At the DD-r²SCANH level, GaAl2N3 (P4/nmm, #129) (at 10 GPa) shows a computed Eg (direct) of 4.737 eV. As measured, GaAl2N3 (alloy, P63mc) has a band gap of 4.87 eV (film, optical transmittance and reflectance).

According to r²SCAN+D3(BJ), Ga2AlB2P5 (Cm, #8) has a computed Eg (direct) of 0.761 eV.